compound; space group; case; theory; volume [Å³/atom]; experiment
4H-zinc sulfide; -; -; Stillinger-Weber (force field); 19.7; volume 19.81 Å³/atom (4-layer polytype, diffraction)
rock-salt strontium selenide; -; -; DFT (PBEsol); 29.9; volume 30.23 Å³/atom (diffraction)
GePbC2; P-4m2; -; PBEsol+D3(BJ); 14.5; -
α-titanium; No. 194; at 10 GPa; DFT (PBEsol); 15.4; Ti (P63/mmc) at ambient pressure: volume 17.66 Å³/atom (diffraction)
CdHgSeTe; R3m; -; DFT (PBEsol); 31.4; -
Y2C; R-3m; -3% biaxial strain in the (0001) plane; DFT (PBE); 21.9; unstrained Y2C (R-3m): volume 22.71 Å³/atom (diffraction)
H2CdO2; P-3m1; -0.8% biaxial strain in the (0001) plane; DFT-LDA; 9.1; unstrained H2CdO2 (Cm): volume 9.85 Å³/atom (diffraction)
half-Heusler YNiBi; No. 216; -; DFT-LDA; 21.1; -
Ti2NbMoN4; Cmmm; -; DFT (PBEsol); 9.8; -
rock-salt CaSe; Fm-3m; -; DFT (r2SCAN); 26.3; -
zinc-blende InAs; F-43m; at 3 GPa; SCAN; 26.9; InAs (F-43m) at ambient pressure: volume 27.79 Å³/atom (diffraction)
CuAu-ordered In0.5Ga0.5P; -; -; DFT-LDA; 22.4; -
rhombohedral NaTlO2; No. 166; -; PET-OMAD-S (machine-learned potential); 13.5; -
B1 sodium fluoride; -; -; DFT (PBEsol); 12.4; volume 12.49 Å³/atom (341 K, diffraction)
CdSe; Fm-3m; -; MACE-MPA-0 (machine-learned potential); 23.7; CdSe (P63mc): volume 28.05 Å³/atom (diffraction)
hexagonal lanthanum oxide; -; -; PET-MAD-S 1.6 (machine-learned potential); 16.3; La2O3 (Ia-3): volume 18.62 Å³/atom (diffraction)
trigonal SrGaGeH; No. 156; -; DFT-LDA; 18.1; -
hcp Al; P63/mmc; -; PBE+D3; 16.2; Al (Fm-3m): volume 16.41 Å³/atom (diffraction)
tetragonal Zn2HgSSe2; No. 119; -; PET-OMat-S (machine-learned potential); 24.6; -
anti-NiAs-type niobium nitride; -; under biaxial strain of -1% in the (0001) plane; DFT (PBE); 10.5; unstrained NbN (P63/mmc): volume 10.55 Å³/atom (diffraction)
hexagonal close-packed yttrium; -; -; DFT (PBEsol); 31.2; volume 33.01 Å³/atom (diffraction)
RuIr; P-6m2; -; DFT-LDA; 13.4; -
zinc-blende beryllium selenide; No. 216; -; GFN1-xTB (tight binding); 17.0; -
hexagonal ScAuO2; No. 194; -; revTPSS; 13.9; -
hexagonal ordered Si0.5Sn0.5; No. 187; -; DFT (PBE); 27.8; -
B1 magnesium sulfide; -; -; DFT (PBE); 17.9; volume 17.61 Å³/atom (diffraction)
NaInS2; R-3m; -; r2SCAN+rVV10; 20.6; volume 20.76 Å³/atom (diffraction)
rhombohedral Al2NP; No. 160; under biaxial strain of -0.8% in the (0001) plane; PET-MAD-S 1.6+D3(BJ) (machine-learned potential); 14.5; -
NaCl-type calcium telluride; -; -; vdW-DF; 34.2; volume 31.93 Å³/atom (diffraction)
rock-salt barium selenide; -; -; DFT (PBEsol); 35.2; volume 35.94 Å³/atom (diffraction)
GaScN2; R3m; -; DFT (PBE); 13.4; -
aluminum antimonide; -; under biaxial strain of +1.5% in the (110) plane; PBE+D3; 30.4; unstrained AlSb (F-43m): volume 28.86 Å³/atom (diffraction)